First-principles data

| Formula | Space group | Case | Theory | Remark | Mean atomic volume [A^3/atom] | observed |
|---|---|---|---|---|---|---|
| hexagonal Au2AlSn | P-6m2 | uniaxially strained by -0.75% along [0001] | PBEsol | - | 20.2 | - |
| tetragonal LaLuSc2O6 | I-42m | - | SevenNet-0 (machine-learned potential) | - | 12.8 | - |
| monoclinic Co2PtNiSi4 | Pm | - | GFN1-xTB (tight binding) | doubtful: it relaxed to a cell whose proportions differ from the given one's by over 8% | 13.7 | - |
| natisite-type Li2TiGeO5 | - | pressure: 10 GPa | PET-OMat-S (machine-learned potential) | - | 10.1 | - |
| tetragonal Hf2VRh | P4/mmm | - | MACE-MPA-0 (machine-learned potential) | - | 17.7 | - |
| orthorhombic BiTaSe4 | Cmmm | - | PBEsol | - | 27.5 | - |
| hexagonal ordered Ge0.5Si0.5O2 | P-6m2 | pressure: 4 GPa | r2SCAN | - | 18.2 | - |
| Nb (niobium) | - | - | EAM (force field) | - | 18.1 | volume = 18.56 Å³/atom (diffraction) |
| orthorhombic AgInSnO4 | Pmc21 | - | PBE | - | 13.8 | - |
| Ag2Cr2MnO7 | P-421m | - | PBE+U | - | 15.5 | - |
| tetragonal Ga2S2Te | I41md | -2.4% biaxial strain parallel to (001) | MACE-MPA-0+D3(BJ) (machine-learned potential) | - | 24.8 | - |
| In2PSb | Cm | -1% biaxial strain in the (001) plane | LDA | - | 22.9 | - |
| SiGe | P-6m2 | -1.6% biaxial strain in the (0001) plane | Tersoff (force field) | - | 20.8 | - |
| cubic ordered Cs0.75Rb0.25 | Fm-3m | +1% biaxial strain parallel to (111) | PBEsol | - | 103.2 | - |
| rhombohedral Y3AlO6 | R3 | - | SevenNet-0 (machine-learned potential) | - | 13.1 | - |
| monoclinic RuNi3Ge3Si | Pm | -2.4% biaxial strain parallel to (001) | PBE | - | 13.4 | - |
| marcasite-type osmium diantimonide | - | uniaxially strained by +2% along [100] | PBEsol | - | 21.5 | unstrained OsSb2 (Pnnm): volume = 20.95 Å³/atom (diffraction) |
| InAlN2 | P4/mmm | - | PBE | - | 11.1 | - |
| orthorhombic TiSiO4 (titanium orthosilicate) | Cmmm | +1.6% biaxial strain parallel to (010) | LDA | - | 9.2 | - |
| orthorhombic HfTaTi2O8 | Pmmm | -1% biaxial strain parallel to (001) | PBEsol | - | 11.1 | - |
| Ge2As2STe4 | R3m | - | vdW-DF-C09 | - | 26.8 | - |
| monoclinic ZnSiO3 (zinc metasilicate) | Cm | - | rigid-ion Morse (force field) | - | 10.0 | ZnSiO3 (C2/c): volume = 11.05 Å³/atom (diffraction) |
| Sn7Si | P3m1 | -0.75% biaxial strain in the (10-10) plane | r2SCAN+D3(BJ)-ATM | - | 32.5 | - |
| monoclinic ordered Pd2Ge0.5Si0.5 | C2/m | pressure: 6 GPa | CHGNet 0.3.0 (machine-learned potential) | doubtful | 15.7 | - |
| orthorhombic In5AlAs4P2 | Pmm2 | - | SevenNet-l3i5 (machine-learned potential) | - | 27.5 | - |
| α-Al2O3 | R-3c | at 15 GPa | PBEsol | - | 8.1 | Al2O3 (R-3c) at ambient pressure: volume = 8.49 Å³/atom (298 K, diffraction) |
| cubic YSi (yttrium monosilicide) | Pm-3m | - | PBE | - | 22.1 | - |
| L10 FePd | P4/mmm | - | MACE-MPA-0 (machine-learned potential) | - | 14.0 | - |
| rock-salt potassium fluoride | - | +2.4% biaxial strain parallel to (111) | PBE+D3(BJ) | - | 19.5 | unstrained KF (Fm-3m): volume = 19.11 Å³/atom (diffraction) |
| PdNiSi2 | P4mm | at 3 GPa | PET-MAD-S 1.6 (machine-learned potential) | - | 12.6 | - |
| cubic Ta3SiC4 | P-43m | - | PET-OMat-S (machine-learned potential) | - | 13.3 | - |
| rhombohedral Bi3SbTe6 | R3m | - | PBE+D3(BJ) | - | 33.1 | - |